rhombohedral Ni$_{2}$CuSn in R3m was studied in PBEsol, where its unit cell dimension a equals 4.161 angstrom, its unit-cell edge length c equals 20.58 angstrom, its density equals 9.673 g/cm³, its mean nearest-neighbour distance equals 2.545 angstrom, its minimum first-shell coordination distance d$_{min}$ of Ni equals 2.540 angstrom and its first-shell Ni bond distance (max.) equals 2.954 angstrom.
NbTi2Si2Ge in P2/m (+3% biaxial strain in the (001) plane) was studied in r²SCAN, where its unit cell dimension a equals 3.039 angstrom, its lattice parameter b equals 3.823 angstrom, its unit-cell edge length c equals 8.338 angstrom, its density equals 5.467 g/cm³, its mean nearest-neighbour distance equals 2.605 angstrom and its minimum first-shell coordination distance d$_{min}$ of Si equals 2.583 angstrom.
Within PBE, Cu2In5 in I4/mmm (at 8 GPa) is found to have a unit cell dimension a of 3.093 angstrom, a unit-cell edge length c of 28.40 angstrom, a density of 8.572 g/cm³, a mean nearest-neighbour distance of 2.869 angstrom, a minimum first-shell coordination distance d$_{min}$ of In of 2.780 angstrom and a first-shell In bond distance (max.) of 3.281 angstrom.
Within PBE, orthorhombic IrSnO$_{4}$ in Cmmm (biaxially strained by +3% in the (100) plane) is found to have a unit cell dimension a of 6.571 angstrom, a lattice parameter b of 6.862 angstrom, a unit-cell edge length c of 3.328 angstrom, a density of 8.298 g/cm³, a mean nearest-neighbour distance of 2.041 angstrom and a minimum first-shell coordination distance d$_{min}$ of Ir of 2.002 angstrom.
Within PBE, Cd3Zn3P4 in P-42m is found to have a unit cell dimension a of 5.999 angstrom, a unit-cell edge length c of 5.988 angstrom, a density of 5.066 g/cm³ and a mean nearest-neighbour distance of 2.548 angstrom.
rhombohedral TaNb$_{3}$C$_{3}$ in R3m was studied in PBE, where its unit cell dimension a equals 3.139 angstrom, its unit-cell edge length c equals 30.75 angstrom, its density equals 9.407 g/cm³, its mean nearest-neighbour distance equals 2.200 angstrom, its minimum first-shell coordination distance d$_{min}$ of Ta equals 2.150 angstrom and its first-shell Ta bond distance (max.) equals 2.150 angstrom.
Within r²SCAN, monoclinic GeSiCSn in Cm (biaxially strained by +0.75% in the (001) plane) is found to have a unit cell dimension a of 13.59 angstrom, a lattice parameter b of 3.147 angstrom, a unit-cell edge length c of 7.143 angstrom, a density of 5.188 g/cm³, a mean nearest-neighbour distance of 2.091 angstrom and a minimum first-shell coordination distance d$_{min}$ of C of 1.803 angstrom.
Within r²SCAN, tetragonal Cu$_{2}$CdGeSe$_{4}$ is found to have a unit cell dimension a of 5.778 angstrom, a unit-cell edge length c of 11.08 angstrom, a density of 5.638 g/cm³, a mean nearest-neighbour distance of 2.440 angstrom, a minimum first-shell coordination distance d$_{min}$ of Se of 2.407 angstrom and a first-shell Se bond distance (max.) of 2.666 angstrom. In the lab, it shows a = 5.747, c = 11.051 Å (powder X-ray diffraction) and a density of 5.707 g/cm³ (stannite, 300 K, X-ray).
rhombohedral Cs$_{2}$O in R$\bar{3}$m was studied in PBE, where its unit cell dimension a equals 4.264 angstrom, its density equals 3.976 g/cm³, its mean nearest-neighbour distance equals 2.893 angstrom, its minimum first-shell coordination distance d$_{min}$ of O equals 2.893 angstrom and its first-shell O bond distance (max.) equals 2.893 angstrom. Measurements on it find a = 4.256, c = 18.99 Å (X-ray powder diffraction) and a density of 4.65 g/cm³.
Within PBEsol, GeSi2 in Cm (+1% uniaxial strain along [010]) is found to have a unit cell dimension a of 20.17 angstrom, a lattice parameter b of 3.934 angstrom, a unit-cell edge length c of 6.721 angstrom, a density of 3.399 g/cm³, a mean nearest-neighbour distance of 2.373 angstrom and a minimum first-shell coordination distance d$_{min}$ of Ge of 2.375 angstrom.
Within PBEsol, hexagonal WN in P$\bar{6}$m2 (biaxially strained by -1.5% in the (0001) plane) is found to have a unit cell dimension a of 2.804 angstrom, a unit-cell edge length c of 2.915 angstrom, a density of 16.55 g/cm³, a mean nearest-neighbour distance of 2.178 angstrom, a minimum first-shell coordination distance d$_{min}$ of N of 2.178 angstrom and a first-shell N bond distance (max.) of 2.178 angstrom. Experiment gives unstrained WN (hP2, P-6m2) a = 2.9 Å. Experiment gives unstrained WN (hexagonal, P-6m2) a density of 15940 kg/m³.
Within PBE+U, monoclinic Ti$_{4}$V$_{2}$Ag$_{3}$O$_{13}$ in C2/m is found to have a unit cell dimension a of 15.02 angstrom, a lattice parameter b of 3.755 angstrom, a unit-cell edge length c of 9.630 angstrom and an interaxial angle β in the conventional cell of 102.8 °.
monoclinic LaTeVO$_{6}$ in Cc was studied in PBE+U, where its unit cell dimension a equals 5.265 angstrom, its lattice parameter b equals 9.206 angstrom, its unit-cell edge length c equals 10.40 angstrom and its interaxial angle β in the conventional cell equals 90.40 °.
Within rev-vdW-DF2, hexagonal HgSnS$_{2}$ in P$\bar{6}$m2 is found to have a unit cell dimension a of 4.127 angstrom, a unit-cell edge length c of 17.29 angstrom, a density of 4.993 g/cm³ and a mean nearest-neighbour distance of 2.572 angstrom.
Within PBEsol, monoclinic Hf$_{2}$Zr$_{5}$N$_{7}$ in C2/m (biaxially strained by -1.2% in the (010) plane) is found to have a unit cell dimension a of 10.53 angstrom, a lattice parameter b of 3.234 angstrom, a unit-cell edge length c of 9.500 angstrom, a density of 9.402 g/cm³, a mean nearest-neighbour distance of 2.226 angstrom and a minimum first-shell coordination distance d$_{min}$ of N of 2.206 angstrom.
trigonal KPtS$_{6}$I in P312 was studied in PBEsol, where its unit cell dimension a equals 6.144 angstrom, its unit-cell edge length c equals 7.396 angstrom, its density equals 3.801 g/cm³, its mean nearest-neighbour distance equals 2.456 angstrom, its minimum first-shell coordination distance d$_{min}$ of Pt equals 2.346 angstrom and its first-shell Pt bond distance (max.) equals 2.346 angstrom.
ε-FeSi in P2$_{1}$3 (biaxially strained by -0.5% in the (111) plane) was studied in PBE, where its unit cell dimension a equals 4.434 angstrom, its density equals 6.397 g/cm³, its mean nearest-neighbour distance equals 2.268 angstrom, its minimum first-shell coordination distance d$_{min}$ of Si equals 2.265 angstrom, its first-shell Si bond distance (max.) equals 2.761 angstrom and its lattice strain perpendicular to the (111) planes equals 0.276 %. Experiment gives unstrained FeSi (cubic FeSi-type, P213) a = 4.485 Å. Experiment gives unstrained FeSi (cubic, P213) a density of 6.09 g/cm³ (theoretical density).
trigonal WMoAl$_{10}$ in P312 (uniaxially strained by +0.75% along [1$\bar{1}$00]) was studied in r²SCAN, where its unit cell dimension a equals 4.891 angstrom, its unit-cell edge length c equals 8.820 angstrom, its density equals 5.018 g/cm³, its mean nearest-neighbour distance equals 2.735 angstrom, its minimum first-shell coordination distance d$_{min}$ of Al equals 2.729 angstrom and its first-shell Al bond distance (max.) equals 2.867 angstrom.
alpha-GeTe (biaxially strained by +1.6% in the (11$\bar{2}$0) plane) was studied in PBEsol, where its unit cell dimension a equals 4.205 angstrom, its unit-cell edge length c equals 10.66 angstrom, its density equals 6.181 g/cm³, its mean nearest-neighbour distance equals 2.827 angstrom, its minimum first-shell coordination distance d$_{min}$ of Ge equals 2.827 angstrom and its first-shell Ge bond distance (max.) equals 3.212 angstrom. Experimentally, unstrained GeTe (R3m) has a = 4.16, c = 10.677 Å (powder XRD) and a density of 6.14 g/cm³.
Within PBE, KTi2TaO6 in P4mm, #99 (pressure: 5 GPa) (remark: not the ground state) is found to have a unit cell dimension a of 3.901 angstrom, a unit-cell edge length c of 8.111 angstrom, a density of 5.540 g/cm³, a mean nearest-neighbour distance of 1.997 angstrom, a minimum first-shell coordination distance d$_{min}$ of K of 2.669 angstrom and a first-shell K bond distance (max.) of 2.770 angstrom.
Within rev-vdW-DF2, tetragonal CdSnS$_{2}$ in P4mm (under 2 GPa pressure) is found to have a unit cell dimension a of 4.959 angstrom, a unit-cell edge length c of 3.645 angstrom, a density of 5.468 g/cm³, a mean nearest-neighbour distance of 2.645 angstrom, a minimum first-shell coordination distance d$_{min}$ of Sn of 2.787 angstrom and a first-shell Sn bond distance (max.) of 2.787 angstrom.
Within PBE, tetragonal Mg$_{2}$Co$_{5}$NiB$_{2}$ in P4/mbm is found to have a unit cell dimension a of 8.779 angstrom and a unit-cell edge length c of 2.761 angstrom.
orthorhombic PtCuAl$_{4}$ in Cmmm (under 6 GPa pressure) was studied in r²SCAN, where its unit cell dimension a equals 5.652 angstrom, its lattice parameter b equals 8.241 angstrom, its unit-cell edge length c equals 4.116 angstrom, its density equals 6.350 g/cm³, its mean nearest-neighbour distance equals 2.483 angstrom and its minimum first-shell coordination distance d$_{min}$ of Pt equals 2.498 angstrom.
Within PBE, ScIn2AlO6 in R3 is found to have a unit cell dimension a of 5.331 angstrom, a unit-cell edge length c of 14.25 angstrom, a density of 5.646 g/cm³ and a mean nearest-neighbour distance of 2.006 angstrom.
Within PBE, rhombohedral MgCdZn$_{3}$O$_{5}$ in R3m (biaxially strained by -3% in the (10$\bar{1}$0) plane) is found to have a unit cell dimension a of 3.384 angstrom, a unit-cell edge length c of 40.11 angstrom, a density of 5.347 g/cm³, a mean nearest-neighbour distance of 1.988 angstrom, a minimum first-shell coordination distance d$_{min}$ of Cd of 2.147 angstrom and a first-shell Cd bond distance (max.) of 2.207 angstrom.
Within PBE, cubic perovskite CsCdF3 in Pm-3m is found to have a unit cell dimension a of 4.561 angstrom, a density of 5.290 g/cm³ and a mean nearest-neighbour distance of 2.470 angstrom. In the lab, CsCdF3 (Pm-3m) shows a = 4.465 Å (cubic perovskite) and a density of 5.639 g/cm³ (perovskite (cubic), 298 K, X-ray).
Within PBE, trigonal LaYAl$_{2}$O$_{6}$ in P$\bar{3}$m1 is found to have a unit cell dimension a of 3.611 angstrom, a unit-cell edge length c of 11.40 angstrom, a density of 4.871 g/cm³ and a mean nearest-neighbour distance of 1.959 angstrom.
Within PBE, tetragonal Ba$_{2}$ZrTiO$_{6}$ in P4mm (P4mm before relaxation) is found to have a unit cell dimension a of 5.810 angstrom, a unit-cell edge length c of 4.249 angstrom, a density of 5.902 g/cm³, a mean nearest-neighbour distance of 2.159 angstrom and a closest interatomic contact involving titanium of 1.804 angstrom.
Within r²SCAN, Ru2PtAg in P3m1 (-3% biaxial strain in the (0001) plane) is found to have a unit cell dimension a of 2.665 angstrom, a unit-cell edge length c of 27.95 angstrom, a density of 14.64 g/cm³, a mean nearest-neighbour distance of 2.629 angstrom, a minimum first-shell coordination distance d$_{min}$ of Ag of 2.665 angstrom and a first-shell Ag bond distance (max.) of 2.947 angstrom.
Within PBEsol, W3Ag2 in Fmmm is found to have a unit cell dimension a of 3.163 angstrom, a lattice parameter b of 4.443 angstrom, a unit-cell edge length c of 22.85 angstrom, a density of 15.87 g/cm³, a mean nearest-neighbour distance of 2.715 angstrom and a minimum first-shell coordination distance d$_{min}$ of Ag of 2.727 angstrom.
trigonal Zn$_{2}$STe in P3m1 was studied in PBEsol, where its unit cell dimension a equals 4.041 angstrom, its unit-cell edge length c equals 19.86 angstrom, its density equals 5.152 g/cm³, its mean nearest-neighbour distance equals 2.411 angstrom, its minimum first-shell coordination distance d$_{min}$ of S equals 2.302 angstrom and its first-shell S bond distance (max.) equals 2.421 angstrom.
Within PBEsol, RuRhCo2Al4 in Pmm2 (+1% uniaxial strain along [001]) is found to have a unit cell dimension a of 2.919 angstrom, a lattice parameter b of 4.089 angstrom, a unit-cell edge length c of 16.52 angstrom, a density of 7.238 g/cm³, a mean nearest-neighbour distance of 2.482 angstrom and a minimum first-shell coordination distance d$_{min}$ of Co of 2.432 angstrom.